crystal & symmetry & case & functional & remark & result & expt. \\
\hline
Sr3MgPtO6 & #167 & [1-100] axis strained uniaxially by +1.6% & mBJ & doubtful & electron effective mass 5.14 m_e & - \\
HoRu2Ge2 & #139 & - & PBEsol+U & - & magnetic moment 0.82 μB/atom & - \\
fcc nickel & - & ferromagnetically ordered & PBEsol & - & density of states within about 0.4 eV of the Fermi level 1.534 states/eV per atom; spin polarisation near the Fermi level -64.44 %; largest spin moment on one atom 0.616 μB & Ni (fcc, Fm-3m): ordered moment = 0.6 μB (for Ni, 0 K, neutron diffraction) \\
Ga6AlSb7 & Imm2 & +0.5% biaxial strain in the (001) plane & MACE-MPA-0 (machine-learned potential) & - & volume 30.0 Å³/atom & - \\
In2TeSe & P63mc & - & rSCAN & - & calculated band gap 0.54 eV & - \\
cubic RbPbBr3 & Pm-3m & on the lattice of CsPbBr3 & revPBE+D3(BJ) & - & Poisson's ratio (Hill average) 0.300 & - \\
Ca2RuH6 & #225 & - & MACE-MPA-0 (machine-learned potential) & - & longitudinal speed of sound in a polycrystal 5.709 km/s; transverse speed of sound in a polycrystal 3.488 km/s; elastic Debye temperature 523.0 K & - \\
zinc-blende ZnSe & F-43m & -2% uniaxial strain along [111] & MACE-MPA-0 (machine-learned potential) & - & energy relative to the unstrained cell 2.766 meV/atom; uniaxial stress, positive in tension -1.854 GPa & - \\
neodymium monosulfide & #225 & [001] axis strained uniaxially by +2.4% & PBEsol+U & doubtful: the cell isn't fully relaxed & density of states within about 0.2 eV of the Fermi level 3.027 states/eV per atom; mean Fermi velocity 0.895 10⁵ m/s; spin polarisation near the Fermi level 90.81 %; largest spin moment on one atom 3.196 μB; energy relative to the unstrained cell 795.7 meV/atom; uniaxial stress, positive in tension 0.951 GPa & - \\
RuIn3 & #136 & [001] axis strained uniaxially by -3% & PET-OMAD-S (machine-learned potential) & - & energy relative to the unstrained cell 4.908 meV/atom; uniaxial stress, positive in tension -2.340 GPa & - \\
ZrSi5N8 & #6 & - & GFN1-xTB (tight binding) & - & volume 12.0 Å³/atom & - \\
Ge4SSe3 & #47 & - & PET-OMAD-S (machine-learned potential) & - & volume 20.9 Å³/atom & - \\
TiPtSi & #216 & biaxially strained by -0.8% in the (001) plane & PBE & - & static dielectric constant 23.3 & - \\
Sn3PtSe8 & #12 & biaxially strained by -0.5% in the (001) plane & HSE06@PBE & - & calculated band gap 0.85 eV & - \\
HfZrN2 & P-6m2 & +3.6% uniaxial strain along [0001], other dimensions held & r2SCAN & - & density of states within about 0.2 eV of the Fermi level 0.309 states/eV per atom & - \\
CoRhAl2 & #123 & - & PBEsol & - & magnetic moment 0.06 μB/atom & - \\
cubic SrTiO3 & Pm-3m & - & MS2 & - & volume 12.0 Å³/atom & volume = 11.91 Å³/atom (diffraction) \\
GeSb2S4 & R-3m & - & LAK & - & formation energy -0.01 eV/atom & - \\
HfTi2TaSi8 & #6 & - & r2SCAN & - & volume 14.9 Å³/atom & - \\
Sn2GeSiTe8 & #111 & - & LAK & - & density of states within about 0.4 eV of the Fermi level 0.551 states/eV per atom & - \\
SnSe2 & Ibam & +1% uniaxial strain along [100] & HSE06@PBE & doubtful: the k-points may have missed a band edge, or a crossing of bands & calculated smallest direct gap 2.367 eV & unstrained SnSe2 (CdI2 type (C6), P-3m1): smallest direct gap = 1.62 eV (direct transition, optical absorption) \\
Ru3Co & #187 & - & PBEsol & - & lattice constant a 2.660 Å; lattice constant c 8.279 Å; density 11.86 g/cm³; mean distance to the nearest neighbour 2.559 Å; shortest distance from Co to its first shell of neighbours 2.542 Å; longest distance from Co to its first shell of neighbours 2.660 Å & - \\
PdNi3GeSi & #51 & - & PET-OMat-S (machine-learned potential) & - & lowest optical phonon at the zone centre (negative if imaginary) -50.72 cm⁻¹ & - \\
BaSrNbTiO6 & Pmmm & - & PBEsol & - & volume 12.7 Å³/atom & - \\
ZrNb7N8 & #10 & - & WC & - & formation energy -1.48 eV/atom & - \\
cobalt diantimonide & #205 & - & MACE-MPA-0 (machine-learned potential) & - & bulk modulus 99 GPa & - \\
NaI & Fm-3m & - & PBE+D3(BJ) & - & volume 32.7 Å³/atom & volume = 33.90 Å³/atom (diffraction) \\
Ca2CuSbO4 & P4/mmm & at 15 GPa & PBE & - & volume 12.2 Å³/atom & - \\
TlAlPAs & #156 & keeping the InAlPAs lattice & PBEsol & - & elastic constant C44 23.27 GPa; Poisson's ratio (Hill average) 0.323; longitudinal speed of sound in a polycrystal 4.345 km/s; transverse speed of sound in a polycrystal 2.221 km/s; elastic Debye temperature 256.6 K & - \\
Ge3Si3N8 & #44 & biaxially strained by +2% in the (001) plane & PBEsol & - & volume 9.5 Å³/atom & - \\
RbYAl8 & C2/m & +1.5% biaxial strain in the (010) plane & LDA & - & density of states within about 0.2 eV of the Fermi level 0.290 states/eV per atom; energy relative to the unstrained cell 3.445 meV/atom; mean in-plane stress, positive in tension 1.708 GPa & - \\
SnSi3Ge4 & #115 & - & GFN1-xTB (tight binding) & - & energy relative to the I212121 order 13.33 meV/atom & - \\